Simulation summary

According to GW (G₀W₀@HSE06), hexagonal KZnP (P6_3/mmc) has a calculated band gap of 2.05 eV.
At the r2SCAN+U+rVV10 level, triclinic Fe3O2(PO4)(OH) (P1) shows a volume of 10.7 Å³ per atom.
At the r2SCAN+rVV10 level, Rb2WCl6 (I4/mmm) shows a formation energy of -1.73 eV per atom. Experimentally, Rb2WCl6 (Fm-3m) has a formation enthalpy of -1429 kJ/mol (single crystal, 298 K).
According to DFT-PBE, orthorhombic FeO(OH) (P2_12_12_1) has a volume of 14.0 Å³ per atom. When FeO(OH) (Cmc21) is measured, the volume is 9.32 Å³/atom (diffraction).
At the r2SCAN+U level, monoclinic K14Co8O23 (Cm) shows a density of 2.98 g/cm³ and an energy above competing phases of 39 meV/atom.
At the PBE+U level, monoclinic CsBiFe2O5 (P2/c) shows a largest atomic moment of 3.57 μB, a magnetisation of 0.00 T and a lead of parallel spins over the best other order of -308 meV per magnetic atom.
According to DFT-HSE06, CaBiO2Br (P21/m) has a calculated band gap of 4.51 eV.
According to r2SCAN+U, monoclinic Ni2B6O11 (C2) has a shear modulus of 91 GPa and a Young's modulus of 238 GPa.
According to DFT-r2SCAN, Ga3PSe3 (C2221) has a volume of 23.6 Å³ per atom.
According to DFT-PBE, hexagonal HfSiO4 (P6_422) has a formation energy of -2.91 eV per atom. In experiments on HfSiO4 (hafnon (zircon structure), I41/amd), the formation enthalpy is -2050.6 kJ/mol (298 K, drop solution calorimetry).
At the r2SCAN+U, with Eu²⁺ and U = 5 eV level, trigonal EuSiF6 (P-31c) shows a position of the lowest empty 4f level by r2SCAN+U of 15.0 eV and a position of the highest filled 4f level by r2SCAN+U of 4.1 eV.
According to DFT-r2SCAN, trigonal NaCo2Al3O9 (P-3) has a formation energy of -2.26 eV per atom.
At the HSE06 with spin-orbit coupling level, rhombohedral KBiTe2 (R-3m) shows an excess of the least direct gap over the band gap by HSE06 with spin-orbit coupling of 0.11 eV and a narrowing of HSE06's band gap by spin-orbit coupling of 0.78 eV.
According to r2SCAN+rVV10, tetragonal Ni11Ge2Te4 (P4mm) has a density of 8.45 g/cm³, an energy above competing phases of 23 meV/atom, a cohesive energy of 4.46 eV/atom and a states at Fermi level of 0.51 per eV per atom.
At the DFT-HSE06 level, cubic Lu2HgF6 (Fm-3m) shows a calculated band gap of 5.03 eV.
According to r2SCAN+U, Ba2MgUO6 (Fm-3m) has a density of 7.11 g/cm³ and an energy above competing phases of -15 meV/atom.
According to DFT-r2SCAN, trigonal GdRh5H3 (P31m) has a volume of 12.2 Å³ per atom.
According to DFT-r2SCAN, ZnCoSe2 (P-4m2) has a formation energy of -0.57 eV per atom.
According to DFT-HSE06, orthorhombic Li2SrBeF6 (F222) has a calculated band gap of 9.25 eV.
At the DFT-r2SCAN level, tetragonal CaSbTe (P4/nmm) shows a formation energy of -0.94 eV per atom.
According to DFT-r2SCAN, hexagonal HfRu11 (P-62m) has a bulk modulus of 302 GPa.
At the a learned potential, at 300 K with vibrations, on a structure that the potential relaxed and DFT didn't level, tetragonal ZrFe4As2 (P4_2/mnm) shows a volume at 300 K with vibrations by a learned potential of 13.81 Å³ per atom.
According to DFT-r2SCAN, triclinic V2F9 (P1) (remark: the magnetic order is undecided) has a net magnetic moment of 0.09 μB per atom.
According to r2SCAN+rVV10, Ag2PdBr4 (C2/m) has a calculated band gap of 0.36 eV.
At the r2SCAN+rVV10 level, Ba4Fe2S4I5 (I4/m) shows a calculated least direct gap of 1.31 eV.
According to r2SCAN+rVV10, monoclinic Tl3CdSbO5 (C2/m) has a density of 8.19 g/cm³, an energy above competing phases of 26 meV/atom and a cohesive energy of 3.74 eV/atom.
At the vdW-DF2 level, triclinic C3S2Cl4 (P-1) shows a volume of 23.1 Å³ per atom.
At the DFT-HSE06 level, CaHfN2 (R-3m) shows a calculated least direct gap of 2.34 eV.
At the r2SCAN+rVV10 level, trigonal Li2PtF6 (P-31m) shows a shear modulus of 17 GPa and a Young's modulus of 42 GPa.
At the DFT-r2SCAN level, FeReO4 (P-1) shows a net magnetic moment of 0.00 μB per atom.
At the DFT-r2SCAN level, trigonal ordered Na1.5Li0.5BeF4 (P-3m1) shows a calculated least direct gap of 8.10 eV.
According to DFT-r2SCAN, cubic K3RhF6 (Fm-3m) has a formation energy of -2.59 eV per atom.